Simulation summary

formula; symmetry; case; functional; result; experiment
RbCdAs; P4/nmm; same cell size and shape as KCdAs; HSE; computed smallest direct gap 1.226 eV; -
WMo3Se4Te4; P3m1; strained +3.38% in shear between [1-100] and [11-20]; HSE06+D3(BJ); computed smallest direct gap 0.784 eV; -
NaLiIn2Te4; I-4; +3% shear strain between [001] and [100]; HSE; computed smallest direct gap 2.128 eV; -
cubic magnesium dioxide; -; +1.5% axial strain in the [001] direction; DD-r2SCANH; computed smallest direct gap 9.037 eV; MgO2 (Pa-3): optical gap 4.41 eV (nanostructure, UV-Vis absorption)
cadmium(II) selenide; P42/mnm; -; HSE; computed smallest direct gap 1.675 eV; CdSe (P63mc): band gap 1.8 eV (295 K)
CdSnZn2Te4; I-4; +1.5% axial strain in the [001] direction; r2SCAN+D3(BJ)-ATM; computed smallest direct gap 1.472 eV; -
ordered In1.5Al0.5S3; Cm; at a pressure of 2 GPa; HSE06+D3; computed smallest direct gap 1.871 eV; -
AgAlSiO4; I-4; -; TASK; computed smallest direct gap 4.284 eV; -
AgInCl4; I-4; at 3 GPa; AK13; computed smallest direct gap 3.617 eV; -
ScInS3; R3c; same cell size and shape as ScBiS3; r2SCAN+D3(BJ)-ATM; computed smallest direct gap 1.794 eV; -
NaFeO3; R-3; -; r2SCANh; "computed smallest direct gap 2.591 eV; largest spin moment on one atom 2.598 μB"; -
dipotassium peroxide; P-62m; -; HSE; computed smallest direct gap 4.102 eV; -
TaPtGa; F-43m; -; HSE; computed smallest direct gap 1.643 eV; -
strontium gallium tantalate; C2/m; same cell size and shape as Sr2InTaO6; TPSSh; computed smallest direct gap 4.794 eV; -
Ba2SrSb2; P-3m1; on the lattice of Ba2SrBi2; DD-RSH-CAM; computed smallest direct gap 1.066 eV; -
ordered Mg0.75Zn0.25O; Cmmm; -; evGW@r2SCAN; computed smallest direct gap 7.051 eV; -